DFT results

Within r2SCAN+rVV10, tetragonal MnBeZn2O4 in I-42m (-1.6% uniaxial strain along [110]) is found to have a magnetic moment per atom of 0.62 μB per atom.
trigonal CoPdNi4 in P3m1 was studied in HISS (remark: doubtful: the cell isn't fully relaxed), where its magnetic moment per atom equals 1.03 μB per atom.
CaNi4O8 in R-3m (-1.5% uniaxial strain along [0001], other dimensions held) was studied in DFT-HSE06, where its magnetic moment per atom equals 0.15 μB per atom.
Within DFT-PBEsol, CrMoPd8 in P4/m (remark: not the ground state) is found to have a magnetic moment per atom of 0.27 μB per atom.
cubic NbCoNiAl in F-43m was studied in DFT-HSE06, where its magnetic moment per atom equals 0.62 μB per atom.
Within optB86b-vdW, Mn5Ge in Cmmm is found to have a magnetic moment per atom of 0.52 μB per atom.
MnFe2Sn3 in Cmmm was studied in mBEEF, where its magnetic moment per atom equals 1.19 μB per atom.
cubic YZrCu2 in Fm-3m was studied in DFT-PBEsol (remark: doubtful), where its magnetic moment per atom equals 0.14 μB per atom.
Within DFT-r2SCAN, Cu3Au-type MnPt3 (+2% biaxial strain in the (111) plane) is found to have a magnetic moment per atom of 1.16 μB per atom. Measurements on unstrained MnPt3 (Cu3Au type, Pm-3m) find a saturation moment per atom of 1.03 μB (77 K).
Within DFT-r2SCAN, orthorhombic MnPtNi4 in Cmmm is found to have a magnetic moment per atom of 1.17 μB per atom.
Within DFT (LDA), FeSi-type manganese silicide (+2.25% biaxial strain in the (001) plane) is found to have a magnetic moment per atom of 0.87 μB per atom. In the lab, unstrained MnSi (P213) shows a saturation moment per atom of 0.2 μB (below Curie temperature).
Within DFT-PBEsol, rhombohedral CdNiC2O6 in R-3 (-2% biaxial strain in the (0001) plane) is found to have a magnetic moment per atom of 0.20 μB per atom.
Within DFT-PBEsol, θ-manganese mononitride (+2.4% biaxial strain in the (001) plane) is found to have a magnetic moment per atom of 0.00 μB per atom.
monoclinic CuCl3 in C2/m (-3.6% uniaxial strain along [001]) was studied in PBEsol+D3(BJ), where its magnetic moment per atom equals 0.00 μB per atom.
Mn2CdHgS3Se in Pm (on the lattice of Zn2CdHgS3Se) was studied in EV93, where its magnetic moment per atom equals 1.25 μB per atom.
NiAg2In in I4/mmm (on the lattice of AuAg2In) was studied in DFT-PBEsol, where its magnetic moment per atom equals 0.00 μB per atom.
Within DFT-PBEsol, Heusler TiCo2Ga (+1.5% biaxial strain in the (001) plane) is found to have a magnetic moment per atom of 0.25 μB per atom. Experiment gives unstrained TiCo2Ga (Fm-3m) a saturation moment per atom of 0.188 μB (at 4.2 or 5 K).
Within LDA+SOC, cubic perovskite strontium ferrate(IV) (+1.5% biaxial strain in the (110) plane) is found to have a magnetic moment per atom of 0.69 μB per atom. Experimentally, unstrained SrFeO3 (Pm-3m) has a saturation moment per atom of 0.7 μB (in a saturating field, 4 K, pulsed-field magnetization along [111]).
rhombohedral Nb2Mn3Si in R-3m was studied in DFT-HSE06 (remark: doubtful: the cells may be in different spin or electronic states, so their differences needn't come from the stated change), where its magnetic moment per atom equals 1.33 μB per atom.
cubic Co7Ga in Fm-3m was studied in DFT-PBEsol, where its magnetic moment per atom equals 1.24 μB per atom.
Within PBEsol+U, orthorhombic CdGdPtGe2 in F222 is found to have a magnetic moment per atom of 1.42 μB per atom.
cubic MoNiCuAl in F-43m (on the lattice of TiNiCuAl) was studied in DFT-PBEsol, where its magnetic moment per atom equals 0.19 μB per atom.
Within PBEsol+SOC, MnGa4 in Im-3m (-1% biaxial strain in the (111) plane) is found to have a magnetic moment per atom of 0.00 μB per atom.
Fe3Al in Fm-3m (+3.6% biaxial strain in the (111) plane, other dimensions held) was studied in DFT-r2SCAN, where its magnetic moment per atom equals 1.95 μB per atom. In the lab, unstrained Fe3Al (Fm-3m) shows a saturation moment per atom of 1.3 μB.
L10 manganese aluminum (-1% uniaxial strain along [100]) was studied in DFT-HSE06, where its magnetic moment per atom equals 1.83 μB per atom.
Within DFT-PBEsol, tetragonal Ti3ReAu2 in P4/mmm is found to have a magnetic moment per atom of 0.14 μB per atom.
MnIn in P4/mmm was studied in TM, where its magnetic moment per atom equals 1.45 μB per atom.
Within PBEsol+SOC, Eu2FeH6 in Fm-3m is found to have a magnetic moment per atom of 1.55 μB per atom.
Within DFT-r2SCAN, Fe3GaAl2 in P4/mmm (remark: doubtful: it relaxed to a cell whose proportions differ from the given one's by over 8%) is found to have a magnetic moment per atom of 1.02 μB per atom.
Within r2SCAN+D3(BJ), monoclinic OsHCl6 in C2/m (at 2 GPa) is found to have a magnetic moment per atom of 0.00 μB per atom.
trigonal NbV2Au9 in P-3m1 was studied in optB86b-vdW, where its magnetic moment per atom equals 0.53 μB per atom.
CsCl-type iron monoaluminide was studied in PBEsol+SOC, where its magnetic moment per atom equals 0.35 μB per atom.